Q: What does HISS give for NaAlSe2 in C2/c, no. 15 ((001)-plane biaxial strain: +1.6%) (remark: without LO-TO splitting)?
A: The top zone-centre optical mode is 439 cm^-1.

Task: estimate the PBEsol result for LaNbO4 in F-43m, no. 216 (remark: without LO-TO splitting).
Answer: top zone-centre optical mode 920 cm^-1
When LaNbO4 (monoclinic fergusonite, C2/c) is measured, the highest zone-centre phonon is 803.4 cm⁻¹ (powder, 300 K, Raman spectroscopy).

Q: What does PET-OMAD-S (machine-learned potential) give for rutile-type WO2 (remark: doubtful: the cells may differ in a second way, such as a distortion that only some of them made, so their differences needn't come from the stated change)?
A: The highest zone-center phonon frequency of the computed cell is 734.2 cm^-1.

Task: estimate the r2SCAN+rVV10 result for PtMnSe4 in P2/m, no. 10 (remark: not the ground state).
Answer: volume 21.2 Å³/atom

Q: What does MS1 give for ScNbAl4 in F-43m, no. 216?
A: The volume is 16.9 Å³/atom.

Q: What does PBEsol give for GeSi2C3 in P3m1, no. 156?
A: The softest optical mode frequency at q = 0 (negative if unstable) is 112.9 cm^-1, the average high-frequency dielectric constant is 7.444, the orientationally averaged refractive index in the long-wavelength limit is 2.728 and the refractive index difference n_e − n_o is 0.056.

Task: estimate the HSE06 result for zinc-blende GaN in F-43m.
Answer: calculated direct gap E_g,dir 3.000 eV
In experiments on it, the band gap is 3.3 eV (zincblende, 0 K).

Task: estimate the PBEsol result for TlSbF6 in C2/m (remark: doubtful).
Answer: CBM effective mass 0.78 mₑ

Task: estimate the PET-OMAD-S (machine-learned potential) result for Cs2KInCl6 in R-3.
Answer: formation energy -1.74 eV per atom

Q: What does PBEsol give for Bi2Se3 in P21/m (-1.5% biaxial strain in the (100) plane)?
A: The softest optical mode frequency at q = 0 (negative if unstable) is 36.69 cm^-1.

Q: What does HSE06 give for Pt10SnGe in P-1?
A: The volume is 15.5 Å³/atom.

Task: estimate the PET-OMat-S (machine-learned potential) result for IrRh5Ni3 in P31m.
Answer: formation energy 0.04 eV per atom

Task: estimate the r2SCAN result for Rb2HOBr in P21/m, no. 11 (under uniaxial strain of +1% in the [001] direction, other dimensions fixed).
Answer: low-frequency dielectric constant 5.9

Task: estimate the HSE12s result for Ca2PtPd in P4/mmm, no. 123.
Answer: bulk modulus K 63 GPa

Q: What does PET-OMAD-S (machine-learned potential) give for Sn2S in P63/mmc, no. 194?
A: The softest optical mode frequency at q = 0 (negative if unstable) is -79.81 cm^-1.

Q: What does HSE12s give for La2CoRh2Ni in C2/m, no. 12 (remark: doubtful: it relaxed to a cell whose proportions differ from the given one's by over 8%)?
A: The volume is 17.7 Å³/atom.

Task: estimate the PBEsol result for YZr3N4 in Pm-3m, no. 221.
Answer: ρ(300 K) 13.6 μΩ cm

Q: What does HSE06 give for SiGe3 in R3m, no. 160 ((0001)-plane biaxial strain: -3%)?
A: The calculated direct gap E_g,dir is 1.571 eV, the strain energy E_s is 26.05 meV per atom and the average in-plane stress (σ_xx + σ_yy)/2 (tensile > 0) is -6.603 GPa.

Task: estimate the vdW-DF-cx result for PdAl in P213.
Answer: DOS within ~0.2 eV of E_F 0.269 states/eV per atom

Task: estimate the HSE06 result for In2O3 in P63/mmc, no. 194.
Answer: calculated direct gap E_g,dir 2.668 eV
As measured, In2O3 (cubic bixbyite, Ia-3) has a band gap of 2.9 eV.

Task: estimate the rVV10 result for orthorhombic black P ([100]–[001] shear strain: +4.5%) (remark: without LO-TO splitting).
Answer: top zone-centre optical mode 456 cm^-1
In the lab, unstrained P (orthorhombic A17 black phosphorus, Cmce) shows a highest zone-centre phonon of 467 cm⁻¹ (Raman).

Q: What does PET-OMAD-S (machine-learned potential) give for ReB2 in R-3m, no. 166?
A: The softest optical mode frequency at q = 0 (negative if unstable) is 93.18 cm^-1.

Q: What does PBEsol give for NaLiBe2P2 in P-3m1?
A: The volume is 15.1 Å³/atom.

Task: estimate the AM05 result for KMg4P3 in P4/mmm.
Answer: CBM effective mass 0.38 mₑ